First-principles data

In2BN3 [P63mc]
functional: PBE
volume: 13 Å³/atom

monoclinic BiSb₅Te₉ [Cm], -1.2% biaxial strain in the (001) plane
functional: PBE+D3(BJ)
volume: 31 Å³/atom

rhombohedral SnAu₄Sb [R3], at 6 GPa
functional: r2SCAN
volume: 20 Å³/atom

hexagonal ordered Sn₀.₅Ge₀.₅N [P-6m2]
functional: rev-vdW-DF2
volume: 16 Å³/atom

C15 ZrFe2 [Fd-3m], -2.25% uniaxial strain along [110]
functional: PBEsol
volume: 14 Å³/atom
measured: unstrained ZrFe2 (Fd-3m): volume = 14.83 Å³/atom (diffraction)

cubic PtHfSi [F-43m], +2% biaxial strain in the (110) plane
functional: PET-MAD-S 1.6 (machine-learned potential)
volume: 19 Å³/atom
measured: unstrained PtHfSi (Pnma): volume = 15.91 Å³/atom (diffraction)

orthorhombic ordered Hf₀.₇₅Zr₀.₂₅ [Pmm2]
functional: MACE-MPA-0 (machine-learned potential)
volume: 23 Å³/atom

SnSiO4 [Cmmm], +3% biaxial strain in the (001) plane
functional: rigid-ion Morse (force field)
volume: 10 Å³/atom

SiO2 [P6222]
functional: Tersoff (force field)
volume: 14 Å³/atom
measured: volume = 13.23 Å³/atom (diffraction)

Cs2LiSbI6 [Fm-3m], at 3 GPa
functional: WC
volume: 36 Å³/atom

rocksalt TiN, +1.5% uniaxial strain along [001]
functional: GFN1-xTB (tight binding)
volume: 9 Å³/atom
measured: unstrained TiN (Fm-3m): volume = 9.51 Å³/atom (diffraction)

tetragonal CuTh₂ [I4/mcm]
functional: r2SCAN
volume: 25 Å³/atom
measured: volume = 26.00 Å³/atom (diffraction)

SbGa2AlN4 [Pm]
functional: PET-OMAD-S (machine-learned potential)
volume: 12 Å³/atom

cubic Ta₄Ge₃C [P-43m]
functional: PBE
volume: 22 Å³/atom

PbBi2RuO6 [R32], at 6 GPa
functional: SevenNet-0 (machine-learned potential)
volume: 16 Å³/atom

AgSbO3 [Pm-3m]
functional: PBEsol
volume: 12 Å³/atom
measured: AgSbO3 (Fd-3m): volume = 13.44 Å³/atom (298 K, diffraction)

P-AuBr, +2% uniaxial strain along [100]
functional: PET-OMat-S+D3(BJ) (machine-learned potential)
volume: 27 Å³/atom
measured: unstrained AuBr (P42/ncm): volume = 28.02 Å³/atom (diffraction)

trigonal Mg₃Si₂GeP₆ [P31m]
functional: PBEsol
volume: 22 Å³/atom

trigonal Hg₆SeTe₅ [P3m1]
functional: PBEsol
volume: 34 Å³/atom

orthorhombic AlPtCoTi [Pmmm], -0.8% biaxial strain in the (001) plane
functional: MACE-MPA-0 (machine-learned potential)
volume: 14 Å³/atom

VMoN2 [P-3m1], +1.2% biaxial strain in the (0001) plane
functional: PBEsol
volume: 9 Å³/atom

WHfCSi [R3m]
functional: MACE-MPA-0 (machine-learned potential)
volume: 14 Å³/atom

tetragonal AlYN₂ [I4₁/amd]
functional: PBEsol
volume: 12 Å³/atom

monoclinic H₂MnO₂ [C2/m]
functional: rVV10
volume: 9 Å³/atom
measured: H2MnO2 (P-3m1): volume = 8.20 Å³/atom (300 K, diffraction)

B2 RuAl [Pm-3m], +2.4% uniaxial strain along [001]
functional: SevenNet-l3i5 (machine-learned potential)
volume: 14 Å³/atom
measured: unstrained RuAl (Pm-3m): volume = 13.39 Å³/atom (diffraction)

rhombohedral CdSnSeTe [R3m]
functional: rev-vdW-DF2
volume: 28 Å³/atom

TaPtSe4 [P2/m], at 6 GPa
functional: optB88-vdW
volume: 21 Å³/atom

tetragonal Sn₂Rb₂O₅ [P4/mmm]
functional: PBE
volume: 17 Å³/atom

HfNbN2 [P-6m2]
functional: PBEsol
volume: 11 Å³/atom

tetragonal ordered Hg₁.₅Cd₁.₅Sb₂ [P-42m], at 6 GPa
functional: PBEsol
volume: 28 Å³/atom

monoclinic NiTiGeSi [Pm], +1.6% biaxial strain in the (001) plane
functional: PBE
volume: 15 Å³/atom

rhombohedral GaAl₃As₃Bi [R3m]
functional: r2SCAN
volume: 25 Å³/atom